monoclinic TiWNiAl₅ [P2, No. 3] by EAM (force field) (remark: doubtful: it relaxed to a cell whose proportions differ from the given one's by over 8%) => atomic volume 16.1 A^3/atom
monoclinic C₂N₄O₄Se₃ [C2/c, No. 15] by rVV10 => atomic volume 15.9 A^3/atom
monoclinic C₄H₃BrN₂ [P2₁/c, No. 14], under an applied pressure of 3 GPa by HSE06+D3(BJ) => atomic volume 10.5 A^3/atom; vs measured: C4H3BrN2 (P21/c) at ambient pressure: volume 12.61 Å³/atom (193 K, diffraction)
orthorhombic B₃N₂P [Fmm2, No. 42], under an applied pressure of 2 GPa by DFT (LDA) => atomic volume 10.4 A^3/atom
h-boron nitride [P6₃/mmc, No. 194] by rev-vdW-DF2 => atomic volume 8.9 A^3/atom; vs measured: volume 9.04 Å³/atom (diffraction)
Cd8SeTe7 [Pmm2] by DFT-r2SCAN => atomic volume 34.4 A^3/atom
rhombohedral caesium hexafluorobromate [R-3m, No. 166], uniaxially strained by -3% along [0001] by PET-MAD-S 1.6+D3(BJ) (machine-learned potential) => atomic volume 17.7 A^3/atom; vs measured: unstrained CsBrF6 (R-3): volume 17.48 Å³/atom (diffraction)
triclinic Pd₆CuAuIn₂ [P-1, No. 2] by PET-OMat-S (machine-learned potential) => atomic volume 16.2 A^3/atom
tetragonal Sr₂Ti₂Sb₂OF₂ [I4/mmm, No. 139], (001) biaxial strain, ε = +1% by optB88-vdW => atomic volume 20.2 A^3/atom
orthorhombic NaHg [Pmma, No. 51], 4 GPa, relaxed from Pmma by PET-OMat-S (machine-learned potential) => atomic volume 22.3 A^3/atom; vs measured: NaHg (Cmcm) at ambient pressure: volume 25.26 Å³/atom (diffraction)
In3GaSe4 [R3m], +1% biaxial strain in the (0001) plane by HSE06+D3 => atomic volume 29.1 A^3/atom
rhombohedral Mg₄Ag₃Ge [R-3m, No. 166] by DFT-r2SCAN => atomic volume 18.2 A^3/atom
rhombohedral RuCo₃GeSi₃ [R3, No. 146], (0001) biaxial strain, ε = -2% by PET-OMat-S (machine-learned potential) => atomic volume 11.6 A^3/atom
CaAuAs [P-6m2] by PET-OMAD-S (machine-learned potential) => atomic volume 22.1 A^3/atom
monoclinic Ga₂PAs [Cm, No. 8], (010) biaxial strain, ε = +1% by PET-OMat-S (machine-learned potential) => atomic volume 22.6 A^3/atom
rhombohedral MgSiCl₆ [R-3, No. 148] by DFT-r2SCAN => atomic volume 21.0 A^3/atom
monoclinic CdHg₄Se₂Te₃ [C2/m, No. 12], under an applied pressure of 1.5 GPa by DFT-r2SCAN => atomic volume 26.0 A^3/atom
ZnSb2O6 [P-31m] by DFT-PBEsol => atomic volume 11.7 A^3/atom; vs measured: ZnSb2O6 (P42/mnm): volume 11.19 Å³/atom (diffraction)
monoclinic Rb₂TeBr₂Cl₂I₂ [C2/m, No. 12], uniaxially strained by -3% along [010] by DFT-r2SCAN => atomic volume 37.4 A^3/atom
trigonal Mo₄SeTe₇ [P3m1, No. 156] by rev-vdW-DF2 => atomic volume 25.0 A^3/atom
rhombohedral barium orthovanadate [R-3m, No. 166], uniaxially strained by +1% along [1-100] by LAK => atomic volume 16.4 A^3/atom; vs measured: unstrained Ba3V2O8 (R-3m): volume 15.79 Å³/atom (diffraction)
tetragonal Pt₃Ni₃GeSi₅ [P4mm, No. 99] by DFT-HSE06 => atomic volume 13.2 A^3/atom
rhombohedral Rh₄Sb₄SeS₃ [R3, No. 146] by DFT-HSE06 => atomic volume 18.6 A^3/atom
rhombohedral Al₇P₂AsSb₄ [R3m, No. 160] by DFT-PBEsol => atomic volume 25.7 A^3/atom